Ba2MgWS6 (Fm-3m) by PBEsol -> bulk elastic modulus 68 GPa
rock-salt SrTe (Fm-3m) by PET-OMAD-S (machine-learned potential) -> bulk elastic modulus 32 GPa [measured: bulk modulus = 40 GPa (powder, high-pressure X-ray diffraction)]
NiCuAl (Imm2) by PET-OMAD-S (machine-learned potential) -> bulk elastic modulus 152 GPa
BeZnSeTe (No. 160), (0001) biaxial strain, ε = -3% by PBEsol -> bulk elastic modulus 76 GPa
Hf<sub>3</sub>NbC<sub>4</sub> (No. 221) by PET-OMAD-S (machine-learned potential) -> bulk elastic modulus 248 GPa
Sr6SnPbO2 (Fm-3m) by PBEsol -> bulk elastic modulus 48 GPa
TlCl (No. 225), using the CsCl cell parameters by PET-OMAD-S (machine-learned potential) -> bulk elastic modulus 5 GPa [measured: unstrained TlCl (CsCl type, Pm-3m): bulk modulus = 23.63 GPa (single crystal, 298 K, adiabatic, ultrasonic pulse)]
Al<sub>3</sub>N<sub>2</sub>P (No. 44) by PBEsol -> bulk elastic modulus 146 GPa
TiVC<sub>2</sub> (No. 123) by PET-OMAD-S (machine-learned potential) -> bulk elastic modulus 254 GPa
Zr<sub>4</sub>C<sub>3</sub>N (No. 221) by PBEsol -> bulk elastic modulus 245 GPa
face-centered cubic Rh by PBE -> bulk elastic modulus 258 GPa [measured: bulk modulus = 270.4 GPa (298 K, isothermal)]
BAl<sub>3</sub>As<sub>4</sub> (No. 160) by PET-OMAD-S (machine-learned potential) -> bulk elastic modulus 77 GPa
MgInAlO<sub>4</sub> (No. 160) by PBEsol -> bulk elastic modulus 167 GPa
ordered Sn<sub>0.25</sub>Si<sub>0.75</sub> (No. 42), (001) biaxial strain, ε = +1% by PBEsol -> bulk elastic modulus 66 GPa
MoTiGe<sub>2</sub>Si<sub>2</sub> (No. 22) by PET-MAD-S 1.6 (machine-learned potential) -> bulk elastic modulus 158 GPa
HfZrMo2N4 (P4/mmm) by PBEsol -> bulk elastic modulus 310 GPa
ordered Ge<sub>0.25</sub>Si<sub>0.75</sub> (No. 115) by PBEsol -> bulk elastic modulus 88 GPa
hcp Sn (No. 194) by PBEsol -> bulk elastic modulus 55 GPa [measured: Sn (β-Sn (white), I41/amd): bulk modulus = 56.6 GPa (295 K)]
RuCu<sub>2</sub>Al (No. 216) by PBEsol -> bulk elastic modulus 188 GPa
HfZrN2 (P-6m2) by PET-OMAD-S (machine-learned potential) -> bulk elastic modulus 236 GPa
NaSnSi (P4/nmm) by PBEsol -> bulk elastic modulus 32 GPa
ordered Mg<sub>0.5</sub>Hg<sub>0.5</sub>S (No. 115) by PET-OMAD-S (machine-learned potential) -> bulk elastic modulus 57 GPa
ordered Cs<sub>0.75</sub>K<sub>0.25</sub>F (No. 221) by PET-OMAD-S (machine-learned potential) -> bulk elastic modulus 24 GPa
B2 ScAu by SCAN -> bulk elastic modulus 128 GPa
2H-CuInO2 (P63/mmc) by PET-OMAD-S (machine-learned potential) -> bulk elastic modulus 132 GPa
chalcopyrite AgAlS<sub>2</sub> (No. 122) by PBEsol -> bulk elastic modulus 75 GPa
GaAlP2 (P3m1) by PBEsol -> bulk elastic modulus 86 GPa
GaBP2 (P-4m2) by PBEsol -> bulk elastic modulus 118 GPa
rock-salt MgSe (No. 225) by LDA -> bulk elastic modulus 69 GPa [measured: bulk modulus = 62.8 GPa (powder, energy-dispersive X-ray diffraction under pressure)]
TaSiC<sub>2</sub> (No. 166) by PET-MAD-S 1.6 (machine-learned potential) -> bulk elastic modulus 262 GPa
ilmenite-type MgGeO3 (R-3) by PBEsol -> bulk elastic modulus 178 GPa [measured: bulk modulus = 187 GPa (ilmenite)]
TiW<sub>2</sub> (No. 139) by PET-OMat-S (machine-learned potential) -> bulk elastic modulus 206 GPa